EAM (force field) predicts that Ni₂PdPt₃Fe₂ (space group Pmm2, orthorhombic) (-0.8% uniaxial strain along [001]) has a V/N of 12.8 Å^3/atom.

PBE predicts that Ba₂RbPCl₂ (space group P-6m2, hexagonal) has a V/N of 36.6 Å^3/atom.

PBE gives TaSbO₅ (space group Cmcm, orthorhombic) a V/N of 18.8 Å^3/atom.

MACE-MPA-0 (machine-learned potential) gives TiTaC2 (space group P4/mmm) (+1% uniaxial strain along [100]) a V/N of 10.7 Å^3/atom.

LDA predicts that Al₄PAs₂Sb (space group Pm, monoclinic) (+1.6% uniaxial strain along [001]) has a V/N of 23.3 Å^3/atom.

WC gives Zn₃Hg₃SeTe₅ (space group P3m1, trigonal) (+1.5% biaxial strain in the (0001) plane) a V/N of 30.5 Å^3/atom.

PET-OMat-S (machine-learned potential) gives VScLa₂O₆ (space group P4/mmm, tetragonal) a V/N of 13.0 Å^3/atom.

PET-OMat-S (machine-learned potential) predicts that InCuNi (space group P3m1, trigonal) has a V/N of 14.6 Å^3/atom.

Experimentally, TaC (Fm-3m) has a volume of 11.04 Å³/atom (diffraction). PBE gives cubic TaC a V/N of 11.1 Å^3/atom.

LAK gives ZrHfSi₂O₈ (space group Immm, orthorhombic) a V/N of 10.3 Å^3/atom.

EAM (force field) gives WMo3 (space group P2/m) (+0.75% biaxial strain in the (001) plane) a V/N of 15.9 Å^3/atom.

Experiment gives Au (Fm-3m) a volume of 16.88 Å³/atom (293 K, diffraction). CHGNet 0.3.0 (machine-learned potential) gives Au (space group Fm-3m, cubic) a V/N of 18.2 Å^3/atom.

PET-MAD-S 1.6 (machine-learned potential) predicts that TiNb₂HfO₈ (space group Pm, monoclinic) (at 4 GPa) has a V/N of 11.5 Å^3/atom.

SevenNet-l3i5 (machine-learned potential) predicts that FeCoPtNi (space group Pmmm) has a V/N of 12.3 Å^3/atom.

PBEsol predicts that PbZrBa₂O₆ (space group I4/m, tetragonal) has a V/N of 15.0 Å^3/atom.

In the lab, TiS2 (P-3m1) shows a volume of 19.14 Å³/atom (diffraction). PBE+D3(BJ) predicts that TiS₂ (space group P-3m1, trigonal) has a V/N of 17.9 Å^3/atom.

PET-MAD-S 1.6+D3(BJ) (machine-learned potential) gives Ga4SeS3 (space group P3m1) (+1.6% biaxial strain in the (0001) plane) a V/N of 22.6 Å^3/atom.

PBE predicts that InPtLaSi₂ (space group Pmm2, orthorhombic) has a V/N of 20.6 Å^3/atom.

MACE-MPA-0 (machine-learned potential) predicts that SnTiBa₂O₆ (space group Fm-3m, cubic) has a V/N of 13.8 Å^3/atom.

PBEsol gives TiZrHf₂O₈ (space group Pm, monoclinic) (-1.5% biaxial strain in the (001) plane) a V/N of 10.9 Å^3/atom.

WC predicts that SnPb2Ge3 (space group I-4m2) has a V/N of 31.3 Å^3/atom.

In experiments on FeNi (P4/mmm), the volume is 11.49 Å³/atom (diffraction). r2SCAN predicts that L10 FeNi has a V/N of 11.2 Å^3/atom.

When WS2 (P63/mmc) is measured, the volume is 17.68 Å³/atom (diffraction). GFN1-xTB (tight binding) predicts that WS2 (space group P63/mmc) has a V/N of 17.1 Å^3/atom.

Measurements on TiLa2ZnO6 (P21/c) find a volume of 12.33 Å³/atom (diffraction). PBE gives TiLa₂ZnO₆ (space group R-3, rhombohedral) a V/N of 12.6 Å^3/atom.